Simulation summary

Al₃V₃N₈ in Pm, #6, +1.5% (100) biaxial strain
functional: SevenNet-l3i5 (machine-learned potential)
volume per atom: 12 Å³ per atom

PbHgTe2 in P3m1
functional: vdW-DF-cx
volume per atom: 40 Å³ per atom

Hf3ZrSe8 in P-4m2
functional: DFT-PBEsol
volume per atom: 23 Å³ per atom

MgSn₅O₆ in P4mm, #99, -1.5% (001) biaxial strain
functional: r²SCAN+D3(BJ)
volume per atom: 17 Å³ per atom

Cd3CSe in Pmmm
functional: RPBE
volume per atom: 23 Å³ per atom

ZrHfSe4 in Cmmm
functional: PET-OMAD-S (machine-learned potential)
volume per atom: 26 Å³ per atom

CaGa₂ in P6₃/mmc, #194, -1% (0001) biaxial strain
functional: DFT-r2SCAN
volume per atom: 21 Å³ per atom

PtNi3SiGe3 in Pm, -2% biaxial strain in the (001) plane
functional: DFT-PBE
volume per atom: 14 Å³ per atom

TiNbGe2 in Cmmm
functional: DFT-PBE
volume per atom: 17 Å³ per atom

PbGeSiO6 in P2
functional: DFT-PBE
volume per atom: 18 Å³ per atom

TiV₂NbO₈ in Cmmm, #65, -1% (001) biaxial strain
functional: PET-OMat-S (machine-learned potential)
volume per atom: 11 Å³ per atom

HfWO₅ in I4mm, #107
functional: MACE-MPA-0 (machine-learned potential)
volume per atom: 20 Å³ per atom

Ni₃Fe in I4/mmm, #139, uniaxial strain ∥ [110]: -0.75%
functional: DFT-PBE
volume per atom: 11 Å³ per atom
experiment: unstrained Ni3Fe (Pm-3m): volume = 11.14 Å³/atom (diffraction)

Fe₂Co₃Cu₃ in P4mm, #99, +2.4% (001) biaxial strain
functional: SevenNet-0 (machine-learned potential)
volume per atom: 12 Å³ per atom

Fe₂Ni in P3̄m1, #164
functional: DFT-PBE
volume per atom: 12 Å³ per atom

α-lead(II) oxide
functional: optB88-vdW
volume per atom: 22 Å³ per atom
experiment: volume = 19.64 Å³/atom (diffraction)

SrCaCo₂O₄ in I4/mmm, #139
functional: SevenNet-0 (machine-learned potential)
volume per atom: 13 Å³ per atom

Fe₃CoPt₂ in P3m1, #156
functional: PET-OMat-S (machine-learned potential)
volume per atom: 13 Å³ per atom

VMnAs in P4/nmm, #129
functional: DFT-PBE
remark: doubtful
volume per atom: 13 Å³ per atom
experiment: volume = 14.97 Å³/atom (diffraction)

HfCrN₂ in P4/mmm, #123
functional: RPBE
volume per atom: 11 Å³ per atom

Al₄PAs₂Sb in P3m1, #156
functional: MACE-MPA-0+D3(BJ) (machine-learned potential)
volume per atom: 23 Å³ per atom

KGaSnO₄ in P6₃, #173
functional: DFT (LDA)
volume per atom: 17 Å³ per atom

GeSi3 in P-4m2, +3% biaxial strain in the (100) plane
functional: DFT-PBE
volume per atom: 22 Å³ per atom

CdHg₂ZnTe₄ in Pmm2, #25, uniaxial strain ∥ [001]: +1.2%
functional: Stillinger-Weber (force field)
volume per atom: 32 Å³ per atom